First-principles data

According to LC-ωPBE, beta-Zn2P2O7 in C2/m has a calculated energy gap of 11.63 eV.
At the mTASK level, tetragonal CZTS (Cu$_2$ZnSnS$_4$) in I-4, #82 (at a pressure of 16 GPa) shows a calculated energy gap of 1.72 eV.
At the HSE level, tetragonal ScSbS in P4/nmm, #129 (under uniaxial strain of +3% in the [001] direction) shows a calculated energy gap of 0.00 eV.
According to HSE06+D3, HfSn3S6Se2 in P3m1 (+3% biaxial strain in the (10-10) plane, other dimensions held) has a calculated energy gap of 1.15 eV.
At the rev-vdW-DF2 level, orthorhombic C$_2$N$_2$S$_3$ in Pnma, #62 (at a pressure of 2 GPa) shows a calculated energy gap of 2.34 eV.
At the HSE level, L21 TiCu$_2$Al shows a calculated energy gap of 0.00 eV.
According to r²SCAN, trigonal Ga$_5$AlB$_2$N$_8$ in P3m1, #156 (at a pressure of 3 GPa) has a calculated energy gap of 3.03 eV.
According to CAM-B3LYP, TiSn2S4Se2 in Cm has a calculated energy gap of 3.50 eV.
At the HSE level, monoclinic MnAu$_8$Cu$_2$ in C2/m, #12 shows a calculated energy gap of 0.00 eV.
According to optB88-vdW, CH3Cl in Cmc21 has a calculated energy gap of 5.36 eV.
According to LAK, orthorhombic PbSiGe$_2$ in Pmm2, #25 ((001) in-plane biaxial strain of +1.5%) has a calculated energy gap of 0.00 eV.
At the HSE level, Ba4Zr3Se10 in I4/mmm (on the lattice of Ba4Zr3S10) shows a calculated energy gap of 0.24 eV.
According to r²SCAN, cubic LiRu$_3$C in Pm-3m, #221 has a calculated energy gap of 0.00 eV.
At the HSE level, cubic InAt in Fm-3m, #225 shows a calculated energy gap of 1.29 eV.
At the rMS-RPBEl level, monoclinic Sn$_2$Pb$_3$STe$_4$ in C2/m, #12 shows a calculated energy gap of 0.34 eV.
According to evGW0@r2SCAN, tetragonal Ga$_2$Se$_2$Te in I4$_1$md, #109 ((001) in-plane biaxial strain of -1.5%) has a calculated energy gap of 3.06 eV.
At the GGA-PBEsol level, hexagonal Nb$_4$GaC$_3$ in P6$_3$/mmc, #194 ((0001) in-plane biaxial strain of +0.8%) shows a calculated energy gap of 0.00 eV.
According to HSE, SiC in P3m1 has a calculated energy gap of 1.82 eV. Experimentally, SiC (4H, P63mc) has a band gap of 3.23 eV (300 K).
According to HSE, rhombohedral Mg$_4$HgTe$_5$ in R-3m, #166 (at a pressure of 4 GPa) has a calculated energy gap of 0.00 eV.
According to rVV10, monoclinic C$_2$HgN$_2$Se$_2$ in P2$_1$/c, #14 (under uniaxial strain of -2% in the [010] direction) has a calculated energy gap of 1.78 eV.
According to sX-LDA, Li2ScInS4 in P2221 has a calculated energy gap of 3.35 eV.
At the r²SCAN level, monoclinic Hf$_3$ZrPd$_4$Ge$_4$ in Pm, #6 ((001) in-plane biaxial strain of -1%) shows a calculated energy gap of 0.00 eV.
According to r2SCAN+D3(BJ), rhombohedral gallium(II) sulfide (GaS) in R-3m, #166 (uniaxial ε_[11-20] = +2.4%, ε$_⊥$ = 0) has a calculated energy gap of 1.81 eV. When GaS (3-layer polytype, R-3m) is measured, the band gap is 2.55 eV (film, room-temperature photoluminescence).
According to PBEsol+DMFT, Pb3Cu2O5 in Immm has a calculated energy gap of 0.00 eV.